First-principles data

formula  symmetry  case  method  remark  result  measured
wurtzite ZnS  -  at 4 GPa  PET-OMat-S (machine-learned potential)  -  κl,avg (300 K) 39.94 W m-1 K-1; in-plane (⊥ c) lattice thermal conductivity at 300 K 39.73 W m-1 K-1; c-axis κ_lat at 300 K 40.35 W m-1 K-1; average κL at 300 K (isotopically pure) 46.06 W m-1 K-1  ZnS (cubic, F-43m): thermal conductivity 27 W/(m K) (single crystal, undoped); ZnS (phase not stated) at ambient pressure: thermal conductivity 27 W/(m K) (grade ZnS(m)); ZnS (wurtzite, P63mc) at ambient pressure: thermal conductivity 27 W/(m K) (in the basal plane)
ordered InGa0.5Al0.5O3  P-6m2, hexagonal  at 5 GPa  PET-OMAD-S (machine-learned potential)  -  κl,avg (300 K) 24.91 W m-1 K-1; in-plane (⊥ c) lattice thermal conductivity at 300 K 27.01 W m-1 K-1; c-axis κ_lat at 300 K 20.70 W m-1 K-1; average κL at 300 K (isotopically pure) 25.00 W m-1 K-1  -
B3N2P  I-4m2  -0.75% biaxial strain in the (110) plane  PET-MAD-S 1.6 (machine-learned potential)  -  κl,avg (300 K) 171.7 W m-1 K-1; in-plane (⊥ c) lattice thermal conductivity at 300 K 198.5 W m-1 K-1; average κL at 300 K (isotopically pure) 189.0 W m-1 K-1  -
AlN  P42/mnm, tetragonal  +1% biaxial strain in the (110) plane  PET-MAD-S 1.6+D3(BJ) (machine-learned potential)  -  κl,avg (300 K) 199.6 W m-1 K-1; in-plane (⊥ c) lattice thermal conductivity at 300 K 170.3 W m-1 K-1; c-axis κ_lat at 300 K 258.1 W m-1 K-1; average κL at 300 K (isotopically pure) 199.8 W m-1 K-1  unstrained AlN (P63mc): thermal conductivity 170 W/(m K) (packaging ceramic), thermal conductivity 250 W/(m K) (ceramic), thermal conductivity 260 W/(m K) (substrate ceramic)
B3 BeS  -  -  PET-OMat-S+D3(BJ) (machine-learned potential)  -  κl,avg (300 K) 214.9 W m-1 K-1; average κL at 300 K (isotopically pure) 238.4 W m-1 K-1  -
kesterite SnZnAg2S4  -  -  PET-OMat-S (machine-learned potential)  -  κl,avg (300 K) 1.078 W m-1 K-1; in-plane (⊥ c) lattice thermal conductivity at 300 K 1.122 W m-1 K-1; c-axis κ_lat at 300 K 0.991 W m-1 K-1; average κL at 300 K (isotopically pure) 1.082 W m-1 K-1  -
SrF2  P42/mnm, tetragonal  -  PBEsol  -  κl,avg (300 K) 3.719 W m-1 K-1; in-plane (⊥ c) lattice thermal conductivity at 300 K 3.314 W m-1 K-1; c-axis κ_lat at 300 K 4.529 W m-1 K-1; average κL at 300 K (isotopically pure) 3.721 W m-1 K-1  SrF2 (cubic, Fm-3m): thermal conductivity 8.3 W/(m K) (single crystal, 300 K)
Al5AsSb4  R3m  at 1 GPa  PET-MAD-S 1.6 (machine-learned potential)  -  κl,avg (300 K) 29.52 W m-1 K-1; in-plane (⊥ c) lattice thermal conductivity at 300 K 32.04 W m-1 K-1; average κL at 300 K (isotopically pure) 30.03 W m-1 K-1  -
stannite-type InZn2CuS4  -  -  PET-OMAD-S (machine-learned potential)  -  κl,avg (300 K) 14.16 W m-1 K-1; in-plane (⊥ c) lattice thermal conductivity at 300 K 14.15 W m-1 K-1; c-axis κ_lat at 300 K 14.18 W m-1 K-1; average κL at 300 K (isotopically pure) 14.46 W m-1 K-1  -
ordered Mg0.5Zn0.5O  P4/mmm, tetragonal  3 + 3 superlattice  r2SCAN  -  κl,avg (300 K) 12.96 W m-1 K-1; in-plane (⊥ c) lattice thermal conductivity at 300 K 14.51 W m-1 K-1; c-axis κ_lat at 300 K 9.852 W m-1 K-1; average κL at 300 K (isotopically pure) 13.18 W m-1 K-1  -
SrMgSi  F-43m  -  r2SCAN  -  κl,avg (300 K) 3.809 W m-1 K-1; average κL at 300 K (isotopically pure) 3.839 W m-1 K-1  -
AlP  P42/mnm, tetragonal  -3% uniaxial strain along [001]  PET-OMAD-S (machine-learned potential)  -  κl,avg (300 K) 32.41 W m-1 K-1; in-plane (⊥ c) lattice thermal conductivity at 300 K 29.20 W m-1 K-1; c-axis κ_lat at 300 K 38.84 W m-1 K-1; average κL at 300 K (isotopically pure) 32.41 W m-1 K-1  unstrained AlP (F-43m): thermal conductivity 0.9 W/(cm K) (300 K); unstrained AlP (cubic, F-43m): thermal conductivity 92 W/(m K)
ordered In0.5Al0.5P0.5As0.5  P3m1, trigonal  at 2 GPa  PET-MAD-S 1.6 (machine-learned potential)  -  κl,avg (300 K) 34.51 W m-1 K-1; in-plane (⊥ c) lattice thermal conductivity at 300 K 37.06 W m-1 K-1; c-axis κ_lat at 300 K 29.42 W m-1 K-1; average κL at 300 K (isotopically pure) 34.60 W m-1 K-1  -
ZnTe  R-3m, rhombohedral  -  PET-MAD-S 1.6+D3(BJ) (machine-learned potential)  -  κl,avg (300 K) 5.134 W m-1 K-1; in-plane (⊥ c) lattice thermal conductivity at 300 K 7.016 W m-1 K-1; c-axis κ_lat at 300 K 1.371 W m-1 K-1; average κL at 300 K (isotopically pure) 5.234 W m-1 K-1  ZnTe (F-43m): thermal conductivity 18 W/(m K) (300 K), thermal conductivity 0.18 W/(cm K) (300 K, lattice part)
alpha-GeTe  -  -1.6% biaxial strain in the (10-10) plane  PET-OMAD-S (machine-learned potential)  -  κl,avg (300 K) 5.743 W m-1 K-1; in-plane (⊥ c) lattice thermal conductivity at 300 K 5.804 W m-1 K-1; c-axis κ_lat at 300 K 5.620 W m-1 K-1; average κL at 300 K (isotopically pure) 5.871 W m-1 K-1  unstrained GeTe (R3m): thermal conductivity 8 W/(m K) (300 K), thermal conductivity 4.4 W/(m K), thermal conductivity 7 W/(m K) (300 K)
CuAu-type InCuSe2  -  -  PET-OMAD-S+D3(BJ) (machine-learned potential)  -  κl,avg (300 K) 5.801 W m-1 K-1; in-plane (⊥ c) lattice thermal conductivity at 300 K 6.199 W m-1 K-1; c-axis κ_lat at 300 K 5.006 W m-1 K-1; average κL at 300 K (isotopically pure) 5.863 W m-1 K-1  InCuSe2 (I-42d): thermal conductivity 3.7 W/(m K) (298 K); InCuSe2 (chalcopyrite, I-42d): thermal conductivity 3.7 W/(m K) (300 K)
ordered Mg2Sn0.5Ge0.5O4  F-43m, cubic  -  r2SCAN  -  κl,avg (300 K) 19.00 W m-1 K-1; average κL at 300 K (isotopically pure) 19.56 W m-1 K-1  -
SnSi3  P-3m1  at 6 GPa  PET-OMat-S (machine-learned potential)  -  κl,avg (300 K) 23.09 W m-1 K-1; in-plane (⊥ c) lattice thermal conductivity at 300 K 26.36 W m-1 K-1; c-axis κ_lat at 300 K 16.56 W m-1 K-1; average κL at 300 K (isotopically pure) 24.02 W m-1 K-1  -
Ga2BN2P  Imm2, orthorhombic  +2% uniaxial strain along [001]  PET-MAD-S 1.6 (machine-learned potential)  -  κl,avg (300 K) 70.75 W m-1 K-1; average κL at 300 K (isotopically pure) 76.02 W m-1 K-1  -
ZnHg2Mg3Se6  P3m1, trigonal  -  r2SCAN  doubtful  κl,avg (300 K) 1.414 W m-1 K-1; in-plane (⊥ c) lattice thermal conductivity at 300 K 1.921 W m-1 K-1; c-axis κ_lat at 300 K 0.400 W m-1 K-1; average κL at 300 K (isotopically pure) 1.448 W m-1 K-1  -
LiNbO3-type ZnSnO3  R3c  -  PET-OMAD-S (machine-learned potential)  -  κl,avg (300 K) 6.324 W m-1 K-1; in-plane (⊥ c) lattice thermal conductivity at 300 K 6.120 W m-1 K-1; c-axis κ_lat at 300 K 6.732 W m-1 K-1; average κL at 300 K (isotopically pure) 6.396 W m-1 K-1  -
akimotoite (MgSiO3)  R-3, rhombohedral  +1.5% uniaxial strain along [0001]  PET-OMAD-S (machine-learned potential)  -  κl,avg (300 K) 19.99 W m-1 K-1; in-plane (⊥ c) lattice thermal conductivity at 300 K 22.11 W m-1 K-1; c-axis κ_lat at 300 K 15.74 W m-1 K-1; average κL at 300 K (isotopically pure) 20.33 W m-1 K-1  unstrained MgSiO3 (enstatite, Pbca): thermal conductivity 4.5 W/(m K) (298 K, average of literature measurements, mostly 20-35 C), thermal conductivity 4.47 W/(m K) (293 K)
Sc2Ti2O7  C2/m  -  PBEsol  doubtful: two programs disagree under PBEsol  κl,avg (300 K) 6.527 W m-1 K-1; average κL at 300 K (isotopically pure) 6.536 W m-1 K-1  -
SrMg2N2  P-3m1  +2% biaxial strain in the (0001) plane  PET-OMAD-S+D3(BJ) (machine-learned potential)  -  κl,avg (300 K) 10.99 W m-1 K-1; in-plane (⊥ c) lattice thermal conductivity at 300 K 11.98 W m-1 K-1; c-axis κ_lat at 300 K 9.015 W m-1 K-1; average κL at 300 K (isotopically pure) 11.19 W m-1 K-1  -